HfSeS (space group P3m1), 1 + 1 superlattice / rev-vdW-DF2 (remark: doubtful: two programs disagree under rev-vdW-DF2) / lattice thermal conductivity along the c axis at 300 K 2.787 W/(m K)
cubic Ti3Sb (titanium antimonide) (space group Pm-3n) / r²SCAN+SOC / volume 18 Å³ per atom [measured: volume 17.76 Å³/atom (diffraction)]
InVO4 (space group Cmcm), +1.5% biaxial strain in the (100) plane / DD-r²SCANH / calculated smallest direct gap 5.901 eV
monoclinic ordered Cs0.2K0.4Na0.4H (space group C2/m) / HSE06 hybrid DFT / calculated smallest direct gap 3.741 eV
orthorhombic K2Li2SnTe4 (potassium lithium tin telluride) (space group C222) / PET-OMat-S+D3(BJ) (machine-learned potential) / volume 32 Å³ per atom
Ga3AlAs4 (space group P3m1) / HSE06 hybrid DFT / calculated smallest direct gap 1.488 eV [measured: Ga0.75Al0.25As (alloy, F-43m): band gap 1.81 eV (film, 300 K, direct, reflectivity)]
hexagonal Ru-Rh compound Ru5Rh (space group P-62m) / DFT (PBEsol) / volume 13 Å³ per atom
tetragonal Ti-W-Zn compound Ti3WZn2 (space group P4/mmm) / PET-MAD-S 1.6 (machine-learned potential) / bulk modulus 128 GPa